compound  symmetry  system  lab value  method  remark  result
BaZn2B2O6  P-1  Ag substituting for Zn, 1 in 6  -  DD-RSH-CAM  doubtful  computed largest spacing between adjacent energy levels near the Fermi level 3.824 eV
NaBiTi₂O₆  P4mm  neutral Na vacancy (V_Na), 40-atom cell  undoped Bi0.5Na0.5TiO3 (rhombohedral perovskite, R3c): band gap 3.3 eV  DFT (r2SCAN)  -  computed largest spacing between adjacent energy levels near the Fermi level 2.900 eV; computed gap between the highest occupied and lowest unoccupied levels 0.000 eV
KTl₄Br₅  Immm  -  -  hybrid DFT (HSE06)  -  computed largest spacing between adjacent energy levels near the Fermi level 3.237 eV; computed gap between the highest occupied and lowest unoccupied levels 3.237 eV
BaV₃O₈  P2₁/m  substitutional F on the O site (F_O) (site 3 of 6), 1 in 32  -  hybrid DFT (HSE06)  doubtful  computed largest spacing between adjacent energy levels near the Fermi level 2.449 eV
NaAlI4  I-4  Si substituting for Al, 1 in 8  -  hybrid DFT (HSE06)  -  computed largest spacing between adjacent energy levels near the Fermi level 2.372 eV; computed gap between the highest occupied and lowest unoccupied levels 0.958 eV; net μ_spin per cell 1 μ_B; maximum site-projected spin moment 0.225 μ_B
AlNbO₄  P2/c  neutral Nb on the Al site (Nb_Al), 48-atom cell  -  r2SCANh  -  computed largest spacing between adjacent energy levels near the Fermi level 3.491 eV; computed gap between the highest occupied and lowest unoccupied levels 0.966 eV; net μ_spin per cell 2 μ_B; maximum site-projected spin moment 0.680 μ_B
Ga₇P₄AsSb₂  Cm  -  -  hybrid DFT (HSE06)  -  computed largest spacing between adjacent energy levels near the Fermi level 1.188 eV; computed gap between the highest occupied and lowest unoccupied levels 1.188 eV
ordered Cd₀.₅Zn₀.₅Se  Pmn2₁  neutral Se vacancy (V_Se) (next to 3 Cd and 1 Zn), 32-atom cell  undoped Cd0.5Zn0.5Se (alloy, F-43m): band gap 2.1 eV (experimental value quoted from Adachi's 2009 compilation)  DFT (r2SCAN)  -  computed largest spacing between adjacent energy levels near the Fermi level 1.996 eV; computed gap between the highest occupied and lowest unoccupied levels 1.996 eV
In7P5As2  I-4m2  Pb substituting for In (site 2 of 4), 1 in 14  -  MVS  -  computed largest spacing between adjacent energy levels near the Fermi level 0.972 eV; computed gap between the highest occupied and lowest unoccupied levels 0.000 eV
B1 CaO  -  substitutional Te on the Ca site (Te_Ca), 1 in 16  undoped CaO (Fm-3m): optical gap 6.9 eV (at an unstated temperature)  GW (G0W0@r2SCAN)  doubtful: the run may have ended in a false, metastable or unconverged electronic or spin state  computed largest spacing between adjacent energy levels near the Fermi level 2.088 eV; computed gap between the highest occupied and lowest unoccupied levels 2.088 eV
HgIn₂Se₂Te₂  C2  substitutional Al on the In site (Al_In) (site 1 of 2), 1 in 10  -  HSE12s  -  computed largest spacing between adjacent energy levels near the Fermi level 1.344 eV; computed gap between the highest occupied and lowest unoccupied levels 1.344 eV
ordered In₀.₅Al₀.₅P₀.₇₅As₀.₂₅  Fmm2  neutral In interstitial (Inᵢ), 32-atom cell  -  MS1  doubtful  computed largest spacing between adjacent energy levels near the Fermi level 0.478 eV
CdGa₂SiO₆  P3̄m1  -  -  DFT (r2SCAN)  -  computed largest spacing between adjacent energy levels near the Fermi level 1.086 eV; computed gap between the highest occupied and lowest unoccupied levels 1.086 eV
β-SeO₂  -  substitutional Ir on the Se site (Ir_Se) (site 2 of 2), 1 in 8  -  PBEsol0  -  computed largest spacing between adjacent energy levels near the Fermi level 3.446 eV; computed gap between the highest occupied and lowest unoccupied levels 3.446 eV; net μ_spin per cell 1 μ_B; maximum site-projected spin moment 0.522 μ_B
orthorhombic MgGeN₂  -  -  MgGeN2 (Pna21): band gap 4.28 eV (film, optical transmittance)  mBEEF  -  computed largest spacing between adjacent energy levels near the Fermi level 3.354 eV; computed gap between the highest occupied and lowest unoccupied levels 3.354 eV
BeZnS₂  I4̄2d  neutral Zn vacancy (V_Zn), 32-atom cell  -  TASK  -  computed largest spacing between adjacent energy levels near the Fermi level 3.736 eV; computed gap between the highest occupied and lowest unoccupied levels 0.000 eV
In₆Ga₂PtO₈  Fm3̄m  -  -  LC-ωPBE  -  computed largest spacing between adjacent energy levels near the Fermi level 6.137 eV; computed gap between the highest occupied and lowest unoccupied levels 6.137 eV
spinel Rb₂HgC₄N₄  -  -  -  hybrid DFT (HSE06)  -  computed largest spacing between adjacent energy levels near the Fermi level 7.372 eV; computed gap between the highest occupied and lowest unoccupied levels 7.372 eV
Y₃NO₃  R3̄m  -  -  hybrid DFT (HSE06)  -  computed largest spacing between adjacent energy levels near the Fermi level 3.341 eV; computed gap between the highest occupied and lowest unoccupied levels 3.341 eV
CdHg₂Se₃  Cc  substitutional Sb on the Cd site (Sb_Cd), 25% Sb  -  hybrid DFT (HSE06)  -  computed largest spacing between adjacent energy levels near the Fermi level 0.706 eV; computed gap between the highest occupied and lowest unoccupied levels 0.000 eV
ordered Ga₀.₂₅Al₀.₇₅Sb  Pm  -  -  hybrid DFT (HSE06)  -  computed largest spacing between adjacent energy levels near the Fermi level 1.162 eV; computed gap between the highest occupied and lowest unoccupied levels 1.162 eV
NaH₃N₂C₂O₃  P2₁/m  substitutional As on the O site (As_O) (site 1 of 3), 1 in 12  -  DFT-PBEsol  doubtful  computed largest spacing between adjacent energy levels near the Fermi level 0.593 eV
GeO2  I-4  Sb substituting for Ge, 1 in 12  undoped GeO2 (rutile, P42/mnm): band gap 4.68 eV  hybrid DFT (HSE06)  -  computed largest spacing between adjacent energy levels near the Fermi level 2.336 eV; computed gap between the highest occupied and lowest unoccupied levels 1.976 eV; net μ_spin per cell 1 μ_B; maximum site-projected spin moment 0.223 μ_B
Hg₂Sb₂O₇ pyrochlore  -  neutral O vacancy (V_O) (4-fold site), 44-atom cell  -  r2SCAN0  -  computed largest spacing between adjacent energy levels near the Fermi level 2.803 eV; computed gap between the highest occupied and lowest unoccupied levels 2.803 eV